Compound & Symmetry & System & experiment & Theory & Remark & Result \\
\hline
NbWCo$_{6}$ & P-6m2, No. 187 & -2.4% biaxial strain in the (0001) plane & - & PBEsol & - & lattice constant a 4.945 Å; lattice constant c 4.126 Å; density 11.98 g/cm³; mean distance to the nearest neighbour 2.401 Å; shortest distance from Nb to its first shell of neighbours 2.473 Å; longest distance from Nb to its first shell of neighbours 2.546 Å \\
CuAlF$_{4}$ & Cmmm, No. 65 & - & - & PBE+D4+U & - & mean electron mass 0.58 electron masses \\
HfNiSi$_{2}$ & Pmn2$_{1}$, No. 31 & +1% biaxial strain in the (001) plane & - & WC & - & density of states within about 0.2 eV of the Fermi level 0.297 states/eV per atom; energy relative to the unstrained cell 2.778 meV/atom; mean in-plane stress, positive in tension 3.113 GPa \\
rhombohedral tungsten(IV) sulfide & - & -2.25% biaxial strain in the (0001) plane & - & r2SCAN+D3(BJ) & - & static permittivity 10.5 \\
ScCu$_{2}$InO$_{4}$ & P-3m1, No. 164 & +2% biaxial strain in the (0001) plane, other dimensions held & - & PBEsol & - & lowest optical phonon at the zone centre (negative if imaginary) 47.61 cm⁻¹ \\
Zr$_{2}$FeCu$_{3}$ & R-3m, No. 166 & on the lattice of Zr2FePt3 & - & WC & - & net moment 0.07 μB per atom \\
Mo$_{3}$Mn$_{3}$Pt$_{2}$ & P-6m2, No. 187 & - & - & PBE & - & density of states within about 0.2 eV of the Fermi level 0.966 states/eV per atom \\
ordered ZnSe$_{0.2}$Te$_{0.8}$ & Imm2, No. 44 & - & - & TPSS & - & mean electron mass 0.10 electron masses \\
ordered HfS$_{1.5}$Se$_{0.5}$ & P3m1, No. 156 & - & - & PBE+D3(BJ) & - & elastic constant C33 44.29 GPa; elastic constant C44 12.57 GPa \\
B20 cobalt monosilicide & - & - & - & PBEsol & - & volume 10.6 Å³ per atom \\
AlCu & R-3m & +1.6% biaxial strain in the (10-10) plane & unstrained AlCu (C2/m): volume 14.03 Å³/atom (diffraction) & PBE & - & volume 14.0 Å³ per atom \\
GaAl$_{2}$P$_{2}$As & Imm2, No. 44 & - & - & PET-OMat-S (machine-learned potential) & - & elastic Debye temperature 434.1 K \\
WCo$_{7}$ & Pmm2, No. 25 & on the lattice of FeCo7 & - & PBE & - & mean distance to the nearest neighbour 2.435 Å; mean distance from the W site to its 12 nearest neighbours 2.535 Å \\
NbWO$_{4}$ & Cmmm, No. 65 & - & - & LDA (VWN) & - & density of states within about 0.2 eV of the Fermi level 0.487 states/eV per atom \\
HfZrN$_{2}$Br$_{2}$ & - & 2D slab & - & LDA & - & ionization potential 6.40 eV \\
KO3Br & R3m & - & volume 16.95 Å³/atom (diffraction) & r2SCAN & - & volume 16.8 Å³ per atom \\
W2Mo2SeTe7 & Pm & -1% biaxial strain in the (001) plane & - & PBE+D3(BJ) & - & volume 24.0 Å³ per atom \\
MgFeSn$_{2}$H$_{6}$ & Amm2, No. 38 & - & - & MACE-MPA-0 (machine-learned potential) & - & volume 12.6 Å³ per atom \\
Si$_{3}$GeSn$_{2}$ & Imm2, No. 44 & +0.8% uniaxial strain along [001] & - & PBEsol & - & density of states within about 0.2 eV of the Fermi level 0.100 states/eV per atom; energy relative to the unstrained cell 0.398 meV/atom; uniaxial stress, positive in tension 0.604 GPa \\
Ti$_{7}$C$_{2}$N$_{5}$ & C2/m, No. 12 & C2/m order with 43% unlike pairs & - & PBE & - & volume 9.7 Å³ per atom \\
Sr$_{2}$TiSnO$_{6}$ & P4/mmm, No. 123 & - & - & LDA & - & volume 12.4 Å³ per atom \\
ScYSi$_{2}$O$_{7}$ & C2, No. 5 & - & - & PBEsol & - & density 3.759 g/cm³; mean distance to the nearest neighbour 1.731 Å; lattice constant a 6.689 Å; lattice constant b 8.675 Å; lattice constant c 4.695 Å; β of the conventional cell 101.6 ° \\
Si$_{3}$Ge$_{2}$Sn & Imm2, No. 44 & +1.2% biaxial strain in the (001) plane & - & PET-OMAD-S (machine-learned potential) & - & volume 23.2 Å³ per atom \\
Pb$_{2}$HfSnO$_{6}$ & Amm2, No. 38 & - & - & LAK & - & hole mass (harmonic mean over directions) 0.690 m_e \\
Cs2LiInCl6 & R-3m & - & - & mBJ & - & mean electron mass 1.17 electron masses \\
hafnium(III) nitride (HfN) & P6$_{3}$/mmc, No. 194 & +0.5% biaxial strain in the (0001) plane & - & PBE & - & density of states at the Fermi level 0.279 states/eV per atom; energy relative to the unstrained cell 1.019 meV/atom; mean in-plane stress, positive in tension 3.040 GPa \\
anatase TiO2 & I41/amd & +2.4% uniaxial strain along [001] & unstrained TiO2 (anatase, I41/amd): highest zone-centre phonon 639 cm⁻¹ (powder, Raman) & Buckingham (force field) & without LO-TO splitting & top optical phonon 831 cm⁻¹ \\
Hf$_{2}$ZrO$_{6}$ & I4/mmm, No. 139 & at 4 GPa & - & PBEsol & doubtful & hole mass (harmonic mean over directions) 0.704 m_e \\
Na$_{5}$LiF$_{6}$ & C2/m, No. 12 & -1.5% uniaxial strain along [100] & - & PBE & doubtful & hole mass (harmonic mean over directions) 2.598 m_e \\
C40 moly disilicide & - & - & MoSi2 (I4/mmm): Poisson's ratio 0.15 (single crystal, ultrasonic pulse echo at room temperature), Debye temperature 684 K & PBEsol & - & elastic constant C44 149.0 GPa; Poisson's ratio (Hill average) 0.210; longitudinal speed of sound in a polycrystal 8.260 km/s; transverse speed of sound in a polycrystal 5.004 km/s; elastic Debye temperature 696.0 K \\
CdHgZnTe$_{3}$ & P3m1, No. 156 & -1.2% biaxial strain in the (0001) plane & - & PBEsol & without LO-TO splitting & top optical phonon 180 cm⁻¹ \\
MgHfTiO5 & Amm2 & -2.4% uniaxial strain along [001] & - & PBEsol & - & longest distance from Hf to its first shell of neighbours 2.191 Å; mean transverse strain 0.756 % \\